DFT results

| Formula | Space group | Case | Functional | Remark | Result | experimental value |
|---|---|---|---|---|---|---|
| monoclinic ZrO2 | P21/c | Ca on Zr's site next to a vacancy of O, charge -1, spin 1/2, on the O site with 3 Zr at a mean 2.09 Å, about C1 symmetry, nucleus: Zr with 7 O at 2.06 to 2.27 Å, 3.4 Å from the atom with the most spin | DD-PBE0 on HSE06 geometries | hardly checked against measurements for such a metal; much of the isotropic part may be the PAW potential's error; the isotropic part is numerically unsure by about 3 MHz; the orbital term is left out, and may be large; the isotropic part lacks core polarization | isotropic ⁹¹Zr hyperfine coupling a -9.42 MHz | - |
| amorphous Ga-Zn oxide (Ga:Zn = 2:1) | - | O atom (bonded to 1 Ga and 2 Zn; 3.58 Å from the defect) at interstitial H (charge +1; as a hydroxyl; nearest metals Ga at 2.4 Å, Zn at 2.4 Å, Ga at 2.6 Å, Ga at 3.1 Å and Ga at 3.3 Å) | r2SCAN | such values missed their lab check; a learned potential made the glass | quadrupole coupling C_Q of ¹⁷O 5.37 MHz; field-gradient asymmetry η 0.59 | - |
| α-H elimination from adsorbed CpRu(CO)2(C2H5) to CpRu(CO)2(CHCH3)* + H* on Ru(0001) precovered with 7.5 NH/nm² | - | slab area 1.59 × 10⁻¹⁴ cm² per cell | harmonic transition-state theory on rev-vdW-DF2 | this method missed its lab check on clean surfaces' barriers; the layer has a lower arrangement that the search missed; only an estimate, as no saddle converged; may be too fast, as any rise to the separated fragments isn't counted | log10 of the forward rate constant in s⁻¹ (200 °C) 7.7; log10 of the forward rate constant in s⁻¹ (300 °C) 8.6; log10 of the forward rate constant in s⁻¹ (400 °C) 9.3; log10 of the reaction probability per collision from the gas (300 °C, if the layer doesn't block it) 0.0 | - |
| the reactant complex of the gas-phase ligand exchange NbH2Cl3 + BH3 → NbH3Cl2 + BH2Cl | - | singlet | r2SCAN-D4//ωB97X-D3(BJ) | not checked against measurements | enthalpy at 298 K relative to the separated reactants -180.6 kJ/mol | - |
| fluorinated β-Ga2O3(010), with 11.6 F per nm² | - | ligand transfer F* + SiBr(CH3)3 → Br* + SiF(CH3)3, which hands Br to a top Ga atom (originally bonded to 3 F and 2 O), 1.37 nm² cell | r2SCAN+rVV10 | this method missed its lab check on barriers; the surface is metastable, as it has a lower form | activation barrier (from the adsorbed state) 0.52 eV; transition-state energy (relative to the separated reactants) -0.56 eV; reverse barrier (from the adsorbed products) 0.91 eV | - |
| rutile GeO2 | - | defect pair of a substitutional nitrogen impurity at the oxygen site and a substitutional aluminum impurity at the germanium site (N(O)–Al(Ge)), charge +4, C1 symmetry, local vibrational mode: the highest of 4 found about its light atoms | r2SCAN | the defect has a further local mode, which wasn't calculated; further local modes may be missing | share of the mode's kinetic energy (on the defect's N) 0.51; share of the mode's kinetic energy (on an O 1.26 Å from the defect's N) 0.33; share of the mode's kinetic energy (on an O 1.27 Å from the defect's N) 0.15; angle of the motion from the c axis (for the defect's N) 45 degrees | - |
| 4H-SiC | - | defect pair of a substitutional phosphorus impurity at the silicon site and a substitutional chlorine impurity at the carbon site (P(Si)–Cl(C)), 4H polytype, charge +1, spin 1/2, on the hexagonal site of C and the hexagonal site of Si, about Cs symmetry, nucleus: C with 4 Si at 1.86 to 1.89 Å, 4.39 Å from the atom with the most spin, mean of 2 alike | HSE06 | - | principal ¹³C hyperfine value (smallest in size) 22.7 MHz; principal ¹³C hyperfine value (middle in size) 22.8 MHz; principal ¹³C hyperfine value (largest in size) 26.0 MHz; core-polarization part of the isotropic ¹³C hyperfine coupling -0.49 MHz | - |
| cubic AuAl2 | Fm-3m | freestanding nanowire (growth direction [110], diameter 1.49 nm), Al27Au14 per period, 41 atoms in total | RPBE on rescaled r2SCAN geometries | not checked against measurements; partly reconstructed from the ideal cut | excess energy over the bulk crystal (0 K, surplus atoms referred to Au metal) 0.308 eV/atom; excess energy per nominal surface area (0 K, surplus atoms referred to Au metal) 0.99 J/m² | - |
| a-InGaO (In:Ga = 2:1) | - | O atom (bonded to 2 In and 1 Ga at 1.95 to 2.13 Å), quenched, defect-free, sample ID 7 | HSE06 on r2SCAN geometries | such values missed their lab check; a learned potential made the glass | quadrupole coupling C_Q of ¹⁷O 4.82 MHz | - |
| perovskite-type BaZrO3 with 1 Ba on the Zr sublattice and 1 vacancy on the O sublattice per 8 formula units | - | lowest-energy configuration found, zero stress, space group P1, pseudocubic axes with a ≤ b ≤ c | r2SCAN+rVV10 | not checked against measurements | lattice constant a 4.194 Å; lattice constant b 4.238 Å; lattice constant c 4.240 Å; volume per formula unit 75.38 Å³; mean bond angle at the anions that join octahedra 167.7 degrees; largest deviation of a cell angle from 90° 0.2 degrees | - |
| amorphous In-Ga-Zn-O (In:Ga:Zn = 1:2:1) | - | O atom (bonded to 1 In and 2 Ga; 3.76 Å from the defect) at interstitial H (charge +1; as a hydroxyl; nearest metals Ga at 2.4 Å, Ga at 2.5 Å, Zn at 2.9 Å, In at 3.1 Å and Ga at 3.2 Å) | r2SCAN | such values missed their lab check; a learned potential made the glass | quadrupole coupling C_Q of ¹⁷O 5.49 MHz; field-gradient asymmetry η 0.47 | - |
| hexagonal ZrB2 | P6/mmm | substitutional rhodium impurity at the boron site (Rh(B)) | r2SCAN | - | Bader charge of Rh -1.41 e; magnetic moment of Rh 0 μB; relaxation volume 15.5 Å³; shortest Rh-B distance 2.03 Å; shortest Rh-Zr distance 2.63 Å | - |
| hydroxylated hexagonal La2O3(0001) (10.0 OH/nm²) | - | Ti atom (in C4H12N2Ti; bonded to 2 N, and to 2 O of the surface) of the adsorbed product of the step O-H* + O-Ti(NMe2)3* → (O)2Ti(NMe2)2* + HNMe2 (earlier: Ti(NMe2)4 binds at O-H and loses NMe2 as HNMe2), adsorbed at an areal density of 0.83/nm² | HSE06 ΔSCF on r2SCAN+rVV10 geometries | not checked against measurements; one of several forms of this termination; the surface is metastable, as it has a lower form; the product may have lower forms; a little less sure, as it converged slowly; less sure for a transition metal in a compound | core-level Ti 2p3/2 binding-energy shift (relative to Ti bonded to 4 N in gaseous Ti(NMe2)4) -0.93 eV | - |
| the reaction Al(N(CH3)2)3* + ZrBr4* → Al(N(CH3)2)3Br* + ZrBr3* on Al-terminated D023-ZrAl3(110) | - | - | RPBE//rev-vdW-DF2 | this method puts whole depositions too far uphill | reaction energy (each species adsorbed separately) 0.93 eV | - |
| rhombohedral CoPtO2 | R-3m | - | PBEsol | - | lattice constant a 2.8094 Å; lattice constant c 17.7011 Å | a = 2.82, c = 17.8 Å (delafossite) |
| gas-phase abstraction by NH2 from Pt(acetylacetonate)2, giving Pt(CH3C(O)CHC(CH2)O)(acetylacetonate) + NH3 | - | acac: acetylacetonate | PBE0-D3(BJ)//ωB97X-D3(BJ) | the same calculation in ωB97M-V missed its lab check on transition metals' reaction enthalpies | reaction enthalpy at 298 K -56.6 kJ/mol | - |